rev-vdW-DF2 predicts that NiBN2 (P-3m1, No. 164) (at 8 GPa) has a volume of 8.6 Å³/atom. GGA-PBEsol gives magnetite (Fe3O4) a volume of 10.1 Å³/atom. Measurements on it find a volume of 10.56 Å³/atom (diffraction). GGA-PBEsol predicts that ZrTi2O6 (C222, No. 21) has a volume of 21.4 Å³/atom. LDA predicts that ordered SnSe0.5Te0.5 (P4/mmm, No. 123) (+2.25% biaxial strain in the (100) plane) has a volume of 28.8 Å³/atom. rigid-ion Morse (force field) gives TiSi2O6 (C222, No. 21) (at 6 GPa) a volume of 14.8 Å³/atom. PET-OMat-S (machine-learned potential) predicts that phenacite-type Ge3N4 has a volume of 12.7 Å³/atom. GGA-PBE predicts that HfSnS4 (Cmmm, No. 65) (-1.6% biaxial strain in the (001) plane) has a volume of 23.0 Å³/atom. rev-vdW-DF2 predicts that HfSSe (P3m1, No. 156) (-4.5% uniaxial strain along [0001]) has a volume of 22.3 Å³/atom. PET-MAD-S 1.6 (machine-learned potential) predicts that TaNb3Mo2 (P-3m1) has a volume of 17.2 Å³/atom. GGA-PBE predicts that TiMn2Pd3 (P31m) has a volume of 15.1 Å³/atom. rigid-ion Morse (force field) predicts that ordered Ge0.25Si0.75O2 (P-4m2, No. 115) has a volume of 17.9 Å³/atom. r2SCAN+rVV10 predicts that MoRu2Al (Fm-3m, No. 225) (at 6 GPa) has a volume of 13.7 Å³/atom. PBE+D4 gives MgZn2O3 (P-3m1, No. 164) (at 9 GPa) a volume of 9.3 Å³/atom. WC gives ZrWTe8 (P422, No. 89) a volume of 29.6 Å³/atom. GGA-PBE gives SnSi2Se6 (C2, No. 5) a volume of 28.9 Å³/atom. PET-OMat-S (machine-learned potential) gives IrCu3 (I4/mmm, No. 139) a volume of 12.6 Å³/atom.